PET-MAD-S 1.6 (machine-learned potential) gives Ge2BiSb3Te8 (R3m) (-0.5% biaxial strain in the (0001) plane) a volume per atom of 30.2 A^3/atom.
PET-OMat-S (machine-learned potential) gives cubic GdN (No. 225) (under biaxial strain of +0.5% in the (110) plane) a volume per atom of 15.6 A^3/atom. In the lab, unstrained GdN (Fm-3m) shows a volume of 15.62 Å³/atom (diffraction).